Within r2SCAN+D3(BJ), Hf2TeSe3 (space group Cm) is found to have an atomic volume of 26.9 Å³ per atom. Within HSE06, Rh3ScY2 (space group P4/mmm) is found to have an atomic volume of 18.7 Å³ per atom. In experiments on CaBa2B2O6 (C2/m), the volume is 13.76 Å³/atom (diffraction). Within SevenNet-0 (machine-learned potential), CaBa2B2O6 (space group C2/m) is found to have an atomic volume of 14.4 Å³ per atom. When unstrained WO3 (P21/c) is measured, the volume is 13.22 Å³/atom (diffraction). γ-WO3 (-2% uniaxial strain along [100]) was studied in r2SCAN+rVV10, where its atomic volume equals 12.6 Å³ per atom. Within PBEsol+D3, AlInN2 (space group R3m) (+1.6% biaxial strain in the (10-10) plane) is found to have an atomic volume of 13.1 Å³ per atom. Pd5Mn (space group Cmmm) was studied in LDA, where its atomic volume equals 13.9 Å³ per atom. Within GFN1-xTB (tight binding), HfSi3C4 (space group Amm2) is found to have an atomic volume of 12.5 Å³ per atom. Within PBEsol, MgHgGe2As4 (space group I-4) (-1.2% uniaxial strain along [001]) is found to have an atomic volume of 24.7 Å³ per atom. TlBaSb (space group Cmc2_1) was studied in r2SCAN, where its atomic volume equals 39.1 Å³ per atom. VAlGe (space group P4/nmm) was studied in HSE06, where its atomic volume equals 15.3 Å³ per atom. Within PBEsol, Al3BP3As (space group Pmm2) is found to have an atomic volume of 18.5 Å³ per atom. Pd3Mo (space group Pmmn) was studied in EAM (force field), where its atomic volume equals 15.6 Å³ per atom. Pd3Nb2 (space group Immm) was studied in PBEsol, where its atomic volume equals 15.5 Å³ per atom. Within SevenNet-0 (machine-learned potential), ZnCdO2 (space group I4_1/amd) is found to have an atomic volume of 12.0 Å³ per atom. Measurements on SiO2 (P3221) find a volume of 12.56 Å³/atom (diffraction). SiO2 (space group P6_322) was studied in rev-vdW-DF2, where its atomic volume equals 15.4 Å³ per atom. Within SevenNet-0+D3(BJ) (machine-learned potential), GaAlIn2O6 (space group Cm) is found to have an atomic volume of 12.5 Å³ per atom. Within HSE12s, IrLiTl2Cl6 (space group I4/m) is found to have an atomic volume of 24.2 Å³ per atom. Within HSE06, FeNi2Te4 (space group C2/m) is found to have an atomic volume of 19.8 Å³ per atom. Within r2SCAN, In3P2As (space group P-3m1) (+0.5% uniaxial strain along [0001]) is found to have an atomic volume of 21.5 Å³ per atom. Within r2SCAN, AgBTe2 (space group C2/m) is found to have an atomic volume of 24.9 Å³ per atom. Within optPBE-vdW, NaK2RbBr4 (space group P2/m) (+3% biaxial strain in the (001) plane) is found to have an atomic volume of 36.6 Å³ per atom. Within CHGNet 0.3.0 (machine-learned potential), Pb2Sb2O4BrCl (space group Amm2) (-0.8% uniaxial strain along [001]) (remark: doubtful: it relaxed to a cell whose proportions differ from the given one's by over 8%) is found to have an atomic volume of 21.0 Å³ per atom. Within vdW-DF-cx, Al3Co2Ti (space group P4/mmm) is found to have an atomic volume of 12.8 Å³ per atom. Within PET-MAD-S 1.6 (machine-learned potential), Al4In2N3As3 (space group P3m1) is found to have an atomic volume of 17.7 Å³ per atom.